| compound | space group | system | theory | remark | V/N [Å³/atom] | experiment |
|---|---|---|---|---|---|---|
| Ti₂MnIr₂NiAl₂ | P-4m2 | - | PET-OMat-S (machine-learned potential) | - | 13.6 | - |
| magnesium lithium aluminum selenide (Mg₂LiAlSe₄) | I-42m | - | PBEsol | - | 24.6 | - |
| NiGeO₃ | R-3 | R-3 configuration, 62% heteroatomic pairs | r²SCAN | not the ground state | 9.8 | - |
| MgMn₄SeTe₄ | R3m | - | PET-OMat-S+D3(BJ) (machine-learned potential) | - | 29.7 | - |
| ZrSnMoO6 | Cm | - | PET-OMat-S (machine-learned potential) | doubtful: it relaxed to a cell whose proportions differ from the given one's by over 8% | 12.1 | - |
| Ag2CuSiSTe3 | Cm | - | PET-MAD-S 1.6 (machine-learned potential) | - | 26.3 | - |
| ordered Ge₂.₅Si₂.₅C | Cm | ε_[010] = +2.4%, uniaxial | r²SCAN | - | 17.8 | - |
| Sn₃SiC | Ima2 | at p = 1 GPa | r²SCAN | - | 20.3 | - |
| Y₆ScBN₈ | P2/m | - | MACE-MPA-0 (machine-learned potential) | - | 13.6 | - |
| ordered BaZn₀.₅Mg₀.₅ | Imm2 | - | PBEsol | - | 34.1 | - |
| cobalt copper aluminum oxide (CoCuAl₄O₈) | F-43m | - | PET-OMat-S (machine-learned potential) | - | 9.7 | - |
| intermetallic LiZrNiIn | P4₂22 | - | r²SCAN | - | 16.7 | - |
| URu2Si2 | I4/mmm | - | OFR2 | not the ground state; doubtful | 16.2 | volume 16.30 Å³/atom (diffraction) |
| Au6In2Sb | C2/m | - | r²SCAN | doubtful: it relaxed to a cell whose proportions differ from the given one's by over 8% | 20.3 | - |
| Co2RuNiCu3 | Fmm2 | I4mm order with 40% unlike pairs | MACE-MPA-0 (machine-learned potential) | - | 11.9 | - |
| La₃TiO₄Cl₅ | Pnma | - | PET-OMat-S (machine-learned potential) | - | 19.7 | - |
| intermetallic ZrTl₂Ga | I4/mmm | - | HSE06 | - | 21.7 | - |
| HfTiRuNi | P4mm | - | PBEsol | - | 14.8 | - |
| ScZrP2 | R-3m | - | PBEsol | - | 17.9 | - |
| La₄PSe₃ | I4/mmm | (001) biaxial strain, ε = +1.5% | r²SCAN | - | 29.1 | - |
| Ru2CoNiSi4 | Cmmm | +0.5% biaxial strain in the (010) plane | PBEsol | - | 11.7 | - |
| ScP (scandium phosphide) | P-6m2 | ε_[11-20] = -3%, uniaxial | CHGNet 0.3.0 (machine-learned potential) | - | 19.7 | unstrained ScP (Fm-3m): volume 18.74 Å³/atom (diffraction) |
| Co2AgCuAl6 | P3m1 | at 12 GPa | r²SCAN | - | 13.5 | - |
| intermetallic FeAu₉Cu₂ | P4/mmm | - | PET-OMat-S (machine-learned potential) | - | 16.6 | - |
| BAsH₅Br | Cmc2₁ | - | r2SCAN+rVV10 | - | 14.6 | - |
| ordered Mg₀.₂₅Hg₀.₇₅S | R3m | ε_[1-100] = +1%, uniaxial | MACE-MPA-0 (machine-learned potential) | - | 26.2 | - |
| Pb3Ni2O5 | Cmmm | - | r2SCAN+rVV10 | - | 14.2 | - |
| intermetallic CaPt₂Al | P4/mmm | - | r²SCAN | - | 17.0 | - |
| SrRu2Sn2 | I4/mmm | - | LDA | - | 21.9 | - |
| intermetallic Co₃Pd | P6₃/mmc | ferromagnetic (0001) planes stacked antiferromagnetically | PBEsol | - | 11.5 | - |
| intermetallic PtPd₄Ag₃Au | Imm2 | - | r²SCAN | - | 16.0 | - |
| intermetallic Ag₇Cu | P4/mmm | (110) biaxial strain, ε = -2% | EAM (force field) | - | 16.2 | - |